According to r²SCAN, a Lu(V) center in Cu3Au-type VPt3 (sublattice concentration 1/8) (remark: doubtful) has a net spin moment of the cell of 8.646 μB.
At the LDA level, a (0001)-cut slab of Ca (calcium metal) (≈13 Å thick, Ca → La substitution at the outermost Ca sites) shows a work function of 3.16 eV.
At the r²SCAN level, Zr2Si (space group I4/mcm) shows a density of states within about 0.4 eV of the Fermi level of 0.516 states/eV per atom.
According to r²SCAN, ScZr2Al (space group P4/mmm) has a density of states within about 0.4 eV of the Fermi level of 0.955 states/eV per atom.
At the GGA-PBEsol level, Ba3O (1 1 0) (space group Cmme) (6.0 Å slab) shows a computed band gap of 0.00 eV.
According to GGA-PBEsol, MnFe2ZnN (space group P4/mmm) has a density of states within about 0.4 eV of the Fermi level of 0.878 states/eV per atom, a spin polarisation near the Fermi level of -14.28 %, a shear modulus (Hill average) of 119.0 GPa, a Young's modulus (Hill average) of 304.3 GPa, an elastic constant C11 of 404.2 GPa and an elastic constant C12 of 124.4 GPa.
According to HSE12, LaFeO3 (lanthanum orthoferrite) (space group Imma) has a largest spin moment on one atom of 4.237 μB. When LaFeO3 (orthorhombic perovskite, Pnma) is measured, the ordered moment is 4.6 μB (for Fe).
At the HSE level, BeGeN2 (0 1 0) (space group Pna21) (8.9 Å slab) shows a mean distance to the nearest neighbour of 1.722 Å, a distance between the film's outermost nuclei of 7.360 Å and a shortest distance between two atoms of 1.587 Å.